{"formula": "Ga₄WMoSb₂O₁₆", "sg": "Immm, orthorhombic", "xc": "MACE-MPA-0 (machine-learned potential)", "Voigt–Reuss–Hill shear modulus [GPa]": 93.28, "isotropic Young's modulus in the Voigt–Reuss–Hill (VRH) scheme [GPa]": 239.6, "ω_max(Γ) of the simulation cell [cm^-1]": 746.0, "mixing energy relative to MoGa₂SbO₈ and WGa₂SbO₈ in the Cmmm structure [meV/atom]": -2.792, "Hill-averaged Poisson ratio": 0.284, "longitudinal sound speed in the polycrystalline material [km s⁻¹]": 6.897}
{"formula": "chalcopyrite GaCuTe₂", "case": "chlorine incorporated on the tellurium sublattice, on 1 of 16 sublattice sites", "measured": "undoped GaCuTe2 (I-42d): band gap = 1.24 eV (at about 300 K)", "xc": "DFT (PBEsol)", "computed largest energy gap near the Fermi level [eV]": 0.233, "computed ε(lowest unoccupied) − ε(highest occupied) [eV]": 0.000}
{"formula": "PbO₂ (001)", "sg": "C2/m, monoclinic", "case": "8.4 Å slab", "xc": "r2SCAN meta-GGA", "computed direct gap Eg,dir [eV]": 0.716}
{"formula": "WTiSi (001)", "sg": "Pnma, orthorhombic", "case": "8.0 Å slab", "xc": "DFT (PBEsol)", "computed bandgap [eV]": 0.00}
{"formula": "Au3Zn13", "sg": "Amm2", "case": "neutral N interstitial, 32-atom cell, Zn-rich", "xc": "r2SCAN+SOC", "remark": "doubtful: it includes the strain energy of another functional's geometry", "energy of formation [eV]": 0.89}
{"formula": "SrRh6As4", "sg": "P-6m2", "case": "Sb substituting for As (9-fold site), 1 in 12", "xc": "r2SCAN meta-GGA", "density of electronic states g(E) within roughly 0.4 eV on either side of the Fermi level [states/eV per atom]": 0.468}
{"formula": "Ga₂Fe₃ (11-20)", "sg": "R-3m, rhombohedral", "case": "8.1 Å slab", "xc": "HSE06 hybrid DFT", "remark": "doubtful: it includes the strain energy of another functional's geometry", "surface formation energy [J/m2]": 1.33}
{"formula": "Ga₃Al₂N₃As₂", "sg": "C2, monoclinic", "xc": "AK13", "remark": "doubtful", "hole effective mass (harmonic mean over directions) [mₑ]": 0.558}
{"formula": "WNb₂S₅Se", "sg": "Cm, monoclinic", "case": "ultrathin sheet, 1-layer-thick film", "xc": "PET-OMAD-S (machine-learned potential)", "remark": "doubtful: it includes the strain energy of another functional's geometry", "ΔEf [eV per atom]": -1.00}
{"formula": "Zn₅Pd₄Hf", "sg": "P4/mmm, tetragonal", "xc": "DFT-LDA", "remark": "doubtful: it includes the strain energy of another functional's geometry", "ΔEf [eV per atom]": -0.47}
{"formula": "Sc₄S (10-11)", "sg": "R-3m, rhombohedral", "case": "8.8 Å slab", "xc": "DFT (PBEsol)", "remark": "doubtful: the cells may differ in a second way, such as a distortion that only some of them made, so their differences needn't come from the stated change", "surface formation energy [J/m2]": 1.01}
{"formula": "Al₅Sc₄Ba", "sg": "P4/mmm, tetragonal", "xc": "rev-vdW-DF2", "remark": "doubtful: it includes the strain energy of another functional's geometry", "ΔEf [eV per atom]": -0.38}